vdW-DF-C09 gives L12 VRh$_{3}$ (biaxially strained by -0.8% in the (001) plane) an average electron speed at the Fermi level of 4.929 10⁵ m/s, an energy relative to the unstrained structure of 2.600 meV per atom and an average in-plane stress (tensile positive) of -3.939 GPa.

MACE-MPA-0 (machine-learned potential) gives hexagonal Y$_{3}$NiZn$_{2}$Al$_{3}$ (#189) (+1% uniaxial deformation along [0001]) a V/N of 20 Å^3/atom.

AM05 predicts that cubic AgTi$_{7}$ (#225) (remark: doubtful: the average over energy may be far from the value at the Fermi level itself, and can even change the other way) has a near-Fermi-level density of states (DOS, window half-width ≈ 0.2 eV) of 1.907 states/eV per atom.

WC gives tetragonal AuCu$_{2}$Hg (#119) a ΔH$_{f}$ of -0.1 eV/atom.

HSE06 gives half-Heusler TiNiGe (F-43m) (+2.4% uniaxial strain along [111], other dimensions held) an effective mass of electrons of 0.65 m₀.

PBEsol gives monoclinic SrSe$_{2}$ (#15) a V/N of 28 Å^3/atom.

PBEsol predicts that monoclinic Cu$_{2}$HfTe$_{3}$ (#12) (-2.4% uniaxial deformation along [100]) has a V/N of 23 Å^3/atom. Experiment gives unstrained Cu2HfTe3 (C2/m) a volume of 24.42 Å³/atom (diffraction).

HSE06 predicts that TiMnIrRu (F-43m) has a near-Fermi-level density of states (DOS, window half-width ≈ 0.4 eV) of 0.495 states/eV per atom, a spin polarisation in the vicinity of the Fermi level of 64.43 % and a largest local spin magnetic moment μ$_{spin}$ of 4.131 μB.

PBEsol predicts that cubic TaCu$_{3}$ (#225) has a lowest Γ-point phonon frequency excluding acoustic modes (imaginary reported as negative) of 158.6 1/cm.

PET-OMat-S (machine-learned potential) predicts that tetragonal Mn$_{3}$GeTe$_{4}$ (#121) (remark: not the ground state) has a Voigt–Reuss–Hill shear modulus of 10.55 GPa, an aggregate Young's modulus Y (VRH) of 27.88 GPa, an elastic stiffness constant C$_{11}$ of 39.01 GPa, an elastic stiffness constant C$_{12}$ of 19.32 GPa, an elastic stiffness constant C$_{13}$ of 19.72 GPa and an elastic stiffness constant C$_{33}$ of 38.72 GPa.

rev-vdW-DF2 gives hexagonal WRe$_{2}$S$_{6}$ (#187) a ΔH$_{f}$ of -0.6 eV/atom.

r2SCAN+D3(BJ) predicts that triclinic C$_{9}$H$_{5}$N (#2) (external pressure of 1 GPa) (remark: doubtful) has an effective mass of electrons of 2.39 m₀.